SrBaSi in No. 216 was studied in LDA, where its average volume per atom equals 37.0 Å³ per atom.
Within MACE-MPA-0 (machine-learned potential), LaTiBiO6 in P312 is found to have a B0 of 123 GPa.
Within HSE06, MgTaRh2 in Fm-3m is found to have a minimum optical phonon frequency ω_min at the Γ point (imaginary modes negative) of 153.9 cm⁻¹.
Within r2SCAN, Pb2KRbS3 in No. 8 is found to have an ε∞ (isotropic average) of 5.659 and a n∞ (orientational average) of 2.379.
Measurements on unstrained Si3N4 (P63/m) find a highest zone-centre phonon of 1047 cm⁻¹ (Raman). γ-Si3N4 in No. 227 (+0.8% [001] uniaxial strain) was studied in r2SCAN (remark: without LO-TO splitting), where its highest Γ-point phonon frequency equals 977 cm⁻¹.
Within PBEsol, Al7P5Sb2 in No. 160 is found to have a minimum optical phonon frequency ω_min at the Γ point (imaginary modes negative) of 35.24 cm⁻¹.
Lu6As2PSb3 in No. 12 was studied in r2SCAN (remark: without LO-TO splitting), where its highest Γ-point phonon frequency equals 260 cm⁻¹.
SnTa in No. 191 was studied in r2SCAN, where its average volume per atom equals 23.0 Å³ per atom.
Ga4Se3S2 in No. 12 was studied in PBEsol, where its heat of formation equals -0.49 eV/atom.
AlGaSc2N4 in No. 82 ((001)-plane biaxial strain: +1.6%) was studied in PBEsol, where its strain energy equals 2.058 meV atom⁻¹ and its average in-plane stress (tensile positive) equals 1.613 GPa.
Mo6Ta in No. 166 ((0001)-plane biaxial strain: +1%) was studied in MACE-MPA-0 (machine-learned potential), where its strain energy equals 3.552 meV atom⁻¹ and its average in-plane stress (tensile positive) equals 3.512 GPa.
Cd4SiGeO8 in No. 216 was studied in r2SCAN, where its static relative permittivity equals 10.6.
Within HSE06, CuMoZr2 in No. 123 is found to have a calculated VBM–CBM gap of 0.00 eV.
AlW in No. 129 was studied in r²SCAN+D3(BJ)-ATM, where its c-axis resistivity scaling figure of merit (ρ0λ) equals 30.12 10⁻¹⁶ Ω m².
Within HSE12s, In2SSe2 in No. 8 is found to have a max. Γ phonon freq. (computed cell) of 357.9 cm⁻¹.
Within r2SCAN, CaZnIn in C2/m is found to have an e-ph coupling constant of 0.359 and an electron MFP at 300 K of 9.236 nm.
Within r2SCAN, CdKRbO2 in No. 107 is found to have an average volume per atom of 23.0 Å³ per atom.
Al5InAs3P3 in No. 156 ((0001)-plane biaxial strain: -2%) was studied in rev-vdW-DF2, where its calculated direct band gap equals 1.117 eV.
LiAuH2 in R-3m (-3% uniaxial strain along [11-20], other dimensions held) was studied in r2SCAN, where its strain energy equals 1.876 meV atom⁻¹ and its uniaxial normal stress (compression negative) equals -1.967 GPa.
SnSiGe2 in P3m1 (at 1.5 GPa) was studied in WC, where its D(E) averaged from about 0.2 eV below to about 0.2 eV above EF equals 0.104 states/eV per atom.
Zn3CdSeTe3 in No. 160 (P = 4 GPa) was studied in r2SCAN, where its unit cell dimension a equals 4.230 Å, its unit-cell parameter c equals 41.41 Å, its crystallographic density Dx equals 5.979 g/cm³, its mean NN distance equals 2.542 Å, its shortest Zn–neighbor distance in the first coordination shell equals 2.404 Å and its d_max from Zn to its first coordination shell equals 2.590 Å.
Sc3C2 in No. 164 was studied in HSE06, where its D(E) averaged from about 0.2 eV below to about 0.2 eV above EF equals 0.216 states/eV per atom.
GaCu2Ba in No. 12 was studied in PBEsol, where its average volume per atom equals 21.7 Å³ per atom.
Within PET-OMat-S (machine-learned potential), Ga2Zn6Ca3Sr in No. 160 (remark: without LO-TO splitting) is found to have a highest Γ-point phonon frequency of 188 cm⁻¹.
LaOsGe3 in I4mm was studied in PBEsol, where its D(E) averaged from about 0.2 eV below to about 0.2 eV above EF equals 0.382 states/eV per atom.
NiTiGe in No. 62 ((001) in-plane biaxial strain of +1.5%, no out-of-plane cell relaxation) was studied in r2SCAN, where its minimum optical phonon frequency ω_min at the Γ point (imaginary modes negative) equals 103.8 cm⁻¹.
Within PBEsol, ZnCuAuAg in No. 47 is found to have an average volume per atom of 14.6 Å³ per atom.
ZnPd2Au in No. 139 was studied in PET-OMAD-S (machine-learned potential), where its elastic stiffness coefficient c44 equals 77.46 GPa, its Hill-averaged Poisson ratio equals 0.382, its longitudinal sound speed in the polycrystalline material equals 4.119 km/s, its S-wave velocity of the polycrystalline material equals 1.802 km/s and its Debye temperature from elastic wave velocities equals 246.5 K.
Within PBEsol, Al6N5P in P31m (-1.2% biaxial strain in the (0001) plane) (remark: without LO-TO splitting) is found to have a highest Γ-point phonon frequency of 737 cm⁻¹.
As measured, MgO (Fm-3m) has a thermal conductivity of 36 W/(m K) (filler material), a thermal conductivity of 38 W/(m K) (polycrystal, 311 K, spectroscopically pure) and a thermal conductivity of 37 W/(m K) (ceramic, 300 K). MgO in P42/mnm was studied in PET-OMAD-S (machine-learned potential), where its κl,avg (300 K) equals 68.47 W/mK, its phonon thermal conductivity perpendicular to the c-axis at 300 K equals 61.51 W/mK, its lattice thermal conductivity in the c direction at 300 K equals 82.40 W/mK and its κl,avg (300 K, no isotope scattering) equals 73.99 W/mK.
LiICl2 in No. 194 was studied in optB88-vdW, where its average volume per atom equals 27.3 Å³ per atom.
Within rigid-ion Morse (force field), spinel Mg2GeO4 ((001)-plane biaxial strain: -2%) is found to have a strain energy of 7.186 meV atom⁻¹ and an average in-plane stress (tensile positive) of -5.756 GPa.